DFT results

Task: estimate the r2SCAN+rVV10 with independent particles and HSE06's gap, at long wavelengths result for TaCaNaSe₂S₂ in Pnma.
Answer: long-wave birefringence by independent particles 0.027 and long-wave refractive index by independent particles 2.24

Q: What does r2SCAN+rVV10 give for BiLi₂Na in Fm3̄m?
A: The volume is 21 Å³ per atom.

Q: What does r²SCAN give for BiHfMg in P4/nmm?
A: The density is 9.48 g/cm³, the energy above competing phases is 16 meV/atom, the cohesive energy is 3.75 eV/atom and the states at Fermi level is 0.33 per eV per atom.

Task: estimate the phonons alone in PBEsol, at 300 K result for Al₃Pd₂La in P6/mmm.
Answer: mean free path of electrons at 300 K 8.5 nm

Task: estimate the r²SCAN result for AlYSe₃ in Pm.
Answer: electronic permittivity by r2SCAN 5.51

Task: estimate the r²SCAN result for ScBaKF₆ in P3m1.
Answer: formation energy -4.0 eV per atom

Task: estimate the r²SCAN result for ReGaRaN₄ in I4̄.
Answer: volume 20 Å³ per atom

In experiments on Na2S (Fm-3m), the volume is 23.39 Å³/atom (diffraction).
Q: What does r2SCAN+rVV10 give for Na₂S in P6₃mc?
A: The volume is 21 Å³ per atom.

Task: estimate the r2SCAN+rVV10 result for Re₂CsP₂ in I4/mmm.
Answer: formation energy -0.3 eV per atom

Task: estimate the r²SCAN result for Ba3Al4Ge4 in Immm.
Answer: share of sunlight that a flat surface absorbs 42 %, plasmonic quality −ε1/ε2 at 300 nm 0.62, reflectance at 300 nm 57 %, transmittance of daylight through a film 10 nm thick 22 % and contrast of the reflectance between polarisations at 300 nm 12 points

Q: What does at 532 nm, r2SCAN carried to HSE06's gap by Miller's rule give for Zn₂B₂O₅ in Cm (wavelength: 532)?
A: The phase-matched effective d at 532 nm in the best direction is 0.87 pm/V, the phase-matched d²/n³ at 532 nm is 0.15 pm²/V², the powder's d at 532 nm is 1.34 pm/V and the largest d for like polarisations at 532 nm is 3.06 pm/V.

Q: What does r²SCAN give for CuPt-type In₀.₅Ga₀.₅P?
A: The volume is 23 Å³ per atom.

Q: What does r2SCAN+rVV10 give for Na2SnF6 in I4/m?
A: The magnetic moment is 0.0 μB per atom.

Task: estimate the r²SCAN result for Sn₃PF₃ in R3c.
Answer: density 5.04 g/cm³, energy above competing phases 207 meV/atom and cohesive energy 3.60 eV/atom

Q: What does r²SCAN give for Al₇Be₂C in P3̄m1?
A: The formation energy is 0.0 eV per atom.

Q: What does r²SCAN give for BePtSe2 in P42/mmc?
A: The formation energy is -0.6 eV per atom.